Calculated properties

Calculations on ZnTa$_{2}$N$_{4}$ (Fd$\bar{3}$m, No. 227) with MACE-MPA-0 (machine-learned potential) yield a bulk modulus of 184 GPa. Calculations on K$_{5}$H$_{4}$Cl (Immm, No. 71) with BLYP yield a computed band gap of 3.76 eV. Calculations on Cd$_{4}$Zn$_{3}$S$_{6}$Se (R3m, No. 160) (-1% biaxial strain in the (0001) plane) with HSE06 hybrid DFT yield a lattice constant a of 3.993 Å, a lattice constant c of 70.57 Å, a density of 4.688 g/cm³, a mean distance to the nearest neighbour of 2.438 Å, a shortest distance from Se to its first shell of neighbours of 2.454 Å and a longest distance from Se to its first shell of neighbours of 2.583 Å. With GGA-PBEsol, we obtain for Mg$_{4}$CuGa (I422, No. 97) (-3% biaxial strain in the (100) plane) (remark: doubtful) an energy relative to the unstrained cell of 6.122 meV/atom. With SCAN, we obtain for PbBe$_{2}$ZnSe$_{4}$ (Pm, No. 6) (remark: doubtful: it includes the strain energy of another functional's geometry) a formation energy of -0.62 eV per atom. Calculations on Sr$_{2}$NiCuSb$_{2}$ (P$\bar{6}$m2, No. 187) (+1.2% biaxial strain in the (0001) plane) with HISS+SOC yield a computed band gap of 0.00 eV. With SCAN+rVV10, we obtain for TaAl3 (Pm-3m) a volume of 15.5 Å³ per atom. In experiments on TaAl3 (I4/mmm), the volume is 15.75 Å³/atom (293 K, diffraction). Calculations on CsAgSnCl$_{6}$ (P312, No. 149) with DFT-LDA yield a volume of 31.6 Å³ per atom. Calculations on Be2SeTe (I-42d) with DFT-LDA yield a formation energy of -0.56 eV per atom. With GGA-PBEsol, we obtain for Na$_{2}$Li$_{2}$SnO$_{4}$ (C2/m, No. 12) (remark: without LO-TO splitting) a highest zone-center phonon frequency of 586 cm⁻¹. Calculations on W$_{4}$VC$_{5}$ (P$\bar{6}$m2, No. 187) with GGA-PBEsol yield a volume of 10.1 Å³ per atom. With HSE03, we obtain for Pb$_{2}$GeSn (P3m1, No. 156) (-0.8% biaxial strain in the (0001) plane) a density of states within about 0.2 eV of the Fermi level of 0.129 states/eV per atom, an energy relative to the unstrained cell of 1.136 meV/atom and a mean in-plane stress, positive in tension of -0.660 GPa. With B3LYP, we obtain for Rb$_{2}$NaGaI$_{4}$ (P2/m, No. 10) (at 2 GPa) a computed band gap of 4.18 eV. With HSE06 hybrid DFT, we obtain for NaRb2TlCl6 (R-3) a computed smallest direct gap of 3.417 eV. Calculations on LiYSSe (R3m, No. 160) with HSE06 hybrid DFT (remark: without LO-TO splitting) yield a highest zone-center phonon frequency of 298 cm⁻¹. Calculations on ScTaN$_{2}$O (Fmm2, No. 42) with GGA-PBEsol yield a mean electron effective mass of 0.64 electron masses.